Computed values

crystal & space group & system & functional & remark & result & observed \\
\hline
CdCN$_2$ & I$\bar{4}$m2 & - & DFT-LDA & - & ΔH$_f$ 0.01 eV/atom & - \\
MoW$_2$ & Fmmm & - & optB86b-vdW & - & DOS within ~0.2 eV of E$_F$ 0.516 states/eV per atom; mean Fermi speed 7.581 10⁵ m/s & - \\
Ag$_2$SrO$_2$ & P$\bar{3}$m1 & - & HSE & - & bulk modulus B 84 GPa & - \\
laitakarite (Bi$_4$Se$_3$) & - & uniaxial strain ε = -1.5% along [1$\bar{1}$00] & r²SCAN+D3(BJ) & - & lowest zone-center optical phonon frequency (negative if imaginary) 23.06 1/cm & - \\
AlGaN$_2$ & P3m1 & at 9 GPa & PET-OMAD-S (machine-learned potential) & - & mean κ$_{lat}$ (T = 300 K) 191.8 W m⁻¹ K⁻¹; κ$_{lat}$ ⊥ c at 300 K 221.1 W m⁻¹ K⁻¹; c-axis lattice thermal conductivity at 300 K 133.3 W m⁻¹ K⁻¹; average lattice thermal conductivity of the isotopically pure crystal at 300 K 212.0 W m⁻¹ K⁻¹ & - \\
Li$_3$AuPt$_2$ & P4/mmm & at 3 GPa & r²SCAN & - & unit cell dimension a 2.736 Å; calculated density 12.48 g/cm³; ⟨d$_{NN}$⟩ 2.611 Å; average nearest-neighbor distance at the 12-coordinate Li site 2.675 Å & - \\
L12 Pd$_3$Cr & - & - & PBEsol+SOC & - & calculated electronic band gap 0.00 eV & - \\
CdRb$_2$O$_2$ & Ibam & - & r²SCAN & - & ΔH$_f$ -1.23 eV/atom & - \\
AlFe & Imma & +2% (001) biaxial strain & GGA-PBEsol & - & volume per atom 12.5 A^3/atom & unstrained AlFe (Pm-3m): volume 12.32 Å³/atom (diffraction) \\
Pb$_2$NH & P$\bar{3}$m1 & - & PET-MAD-S 1.6 (machine-learned potential) & - & lowest zone-center optical phonon frequency (negative if imaginary) -249.1 1/cm & - \\
ScGaAlN3 & Imm2 & - & DFT-LDA & doubtful: it includes the strain energy of another functional's geometry & ΔH$_f$ -1.33 eV/atom & - \\
Au$_8$PtNi & P4/m & - & MACE-MPA-0 (machine-learned potential) & - & bulk modulus B 149 GPa & - \\
Mg$_3$Ba$_3$AsP$_2$H$_3$ & R3 & - & HSE & - & unit cell dimension a 7.691 Å; c-axis length 15.15 Å; calculated density 4.011 g/cm³; ⟨d$_{NN}$⟩ 2.264 Å & - \\
PbNi$_4$Sc & Cmmm & - & HSE03 & - & calculated electronic band gap 0.00 eV & - \\
CuFeN & P4/nmm & at 12 GPa & CHGNet 0.3.0 (machine-learned potential) & - & volume per atom 9.1 A^3/atom & - \\
PtHf$_2$SSe$_5$ & P3m1 & - & rVV10 & - & ΔH$_f$ -1.03 eV/atom & - \\
CoIrSrSi$_2$ & I$\bar{4}$m2 & - & HSE & - & volume per atom 17.1 A^3/atom & - \\
ZrGeO$_4$ & I$\bar{4}$m2 & - & DFT-LDA & - & electron band mass 0.61 mₑ & - \\
Pd4Ni & Fmmm & - & AM05 & - & magnetization M 0.40 μB/atom & - \\
B$_3$N$_2$P & Imm2 & - & evGW0@r²SCAN & - & calculated E$_g$^dir 1.837 eV & - \\
In2AlGaS4 (indium aluminum gallium sulfide) & Cm & -0.5% biaxial strain in the (010) plane & HSE & - & calculated electronic band gap 1.49 eV & - \\
Hf$_3$CO$_2$ & Immm & - & r²SCAN & - & lowest zone-center optical phonon frequency (negative if imaginary) 85.37 1/cm & - \\
Ru$_2$TaMg & Fm$\bar{3}$m & - & SG4 & - & DOS within ~0.2 eV of E$_F$ 0.762 states/eV per atom; mean Fermi speed 4.061 10⁵ m/s & - \\
Ti3Pt4 & I4/mmm & on the lattice of Ti3Cu4 & HSE & - & calculated electronic band gap 0.00 eV & - \\